1. Ir3Hf5B (space group P63/mcm, No. 193), (11-21) surface: GGA-PBEsol γ_surf 2.07 J m-2
2. TiCu2Rb2S4 (space group P42/mcm, No. 132): HSE theoretical VBM–CBM gap 2.62 eV [measured: band gap 2.19 eV (optical absorption)]